DFT results

We ran DD-RSH-CAM on Rb2H2Te in C2/c (remark: doubtful: the step to a band edge, which was taken from another method's bands, may not hold here) and found that its calculated band gap is 5.0 eV.

We ran PET-MAD-S 1.6 (machine-learned potential) on CaMgTl<sub>2</sub>BrCl<sub>5</sub> in P1 (at 2 GPa) and found that its V/N is 26 Å³ per atom.

When Ba<sub>3</sub>MoO<sub>6</sub> in C2/m (-0.75% biaxial strain in the (001) plane) is calculated with HISS+SOC, the calculated E<sub>g</sub> (direct) is 4.484 eV, the strain energy per atom is 0.686 meV atom⁻¹ and the mean in-plane stress σ<sub>∥</sub> (positive = tensile) is -0.889 GPa.

When RuIr5 in Cmmm (+1% biaxial strain in the (001) plane) is calculated with DFT (r2SCAN) (remark: without LO-TO splitting), the ω<sub>max</sub>(Γ) is 213 cm⁻¹.

When Mg<sub>2</sub>Hg<sub>2</sub>SeS<sub>3</sub> in Pm is calculated with DFT (PBEsol), the isotropic shear modulus μ (Hill approximation) is 16.11 GPa, the Young's modulus (Voigt–Reuss–Hill average) is 44.06 GPa, the largest normal-mode wavenumber at the simulation cell's Brillouin-zone center is 344.6 cm⁻¹, the mixing energy relative to MgHgSe<sub>2</sub> and MgHgS<sub>2</sub> in the Pmn21 structure is 14.82 meV atom⁻¹, the VRH Poisson's ratio is 0.367 and the speed of sound (longitudinal, polycrystalline) is 3.832 km/s.

Experimentally, unstrained CrCl3 (R-3) has a saturation moment per atom of 0.72 μB (in a saturating field, magnetometry). When chromium(III) chloride in R-3c (on the lattice of MoCl3) is calculated with DFT (PBEsol), the magnetic moment is 0.0 μB/atom.

We ran DFT (PBEsol) on Rb<sub>3</sub>Cr<sub>3</sub>Se<sub>5</sub>S in Cm and found that its bulk modulus B<sub>0</sub> is 50 GPa.

When Os<sub>3</sub>As<sub>2</sub> in P-3m1 (+1.5% shear strain between [0001] and [11-20]) is calculated with DFT (r2SCAN), the mean nearest-neighbor separation is 2.440 angstrom, the smallest first-neighbour distance of arsenic is 2.397 angstrom and the longest As–neighbour distance in the first coordination sphere is 2.640 angstrom.

When Ta<sub>5</sub>NbN<sub>6</sub> in P-62m is calculated with hybrid DFT (HSE06), the calculated band gap is 0.0 eV.

We ran DFT (PBEsol) on HfCu<sub>2</sub> in P6/mmm (+2.25% biaxial strain in the (0001) plane) and found that its V/N is 15 Å³ per atom.

We ran DFT (PBEsol) on Sr2CuO2Se in P4/mmm and found that its V/N is 17 Å³ per atom.

We ran hybrid DFT (HSE06) on ZrAuSn<sub>2</sub> in P4/mmm and found that its calculated band gap is 0.0 eV.